According to r2SCAN, LaCuBiSb [P4/nmm] has a density of 8.50 g/cm³, an energy above competing phases of -4 meV/atom, a cohesive energy of 3.93 eV/atom and a states at Fermi level of 0.33 per eV per atom.
At the r²SCAN, averaged at 300 K level, the sodium chromium selenide NaCr5Se8 [C2/m] shows a mean hole mass of 1.27 mₑ.
According to PBE, O3-type sodium thiochromite has a density of 3.21 g/cm³, an energy above competing phases of -70 meV/atom and a cohesive energy of 3.79 eV/atom. Measurements on it find a density of 3.3 g/cm³ (caswellsilverite, calculated from cell, X-ray).
According to HSE06, TaO2F (tantalum dioxide fluoride) [P3_121] has a theoretical band gap of 4.74 eV. When TaO2F (perovskite-type with empty A site, Pm-3m) is measured, the band gap is 4.1 eV (powder, diffuse reflectance).
At the r²SCAN+U level, the rubidium cobalt fluoride RbCo2F6 [P2_1/m] shows a formation energy of -2.42 eV/atom.
According to r2SCAN, the niobium technetium silicide Nb4TcSi [P4/mcc] has a volume of 17.0 Å³/atom.
According to a learned potential, on a structure that the potential relaxed and DFT didn't, the lanthanum manganese cobalt silicide LaMnCoSi2 [P4/nmm] has a volume by a learned potential, on a structure that it relaxed and DFT didn't of 16.97 Å³ per atom, a formation energy by a learned potential, on a structure that it relaxed and DFT didn't of -0.566 eV per atom and an energy above rivals by a learned potential, on a structure that it relaxed and DFT didn't of 66 meV per atom.
At the r²SCAN+U+rVV10 level, the bismuth chromium chloride BiCrCl6 [P6_3] shows a net magnetic moment of 0.00 μB/atom.
According to r2SCAN, Cl1 Eu2 H3 [P-3m1] has a shear modulus of 28.1 GPa and a Young's modulus of 70 GPa.
At the r²SCANh level, the barium lanthanum niobium oxide Ba2LaNbO6 [C2/m] shows a net magnetic moment of 0.00 μB/atom.
According to r²SCAN+rVV10, Gd4 N2 S1 Se2 [C2/m] has a density of 6.92 g/cm³, an energy above competing phases of -13 meV/atom and a cohesive energy of 6.04 eV/atom.
At the r²SCAN+U level, Br2 Cl2 Cr1 Rb2 [Cmce] (remark: the magnetic order is undecided) shows a net magnetic moment of 0.57 μB/atom.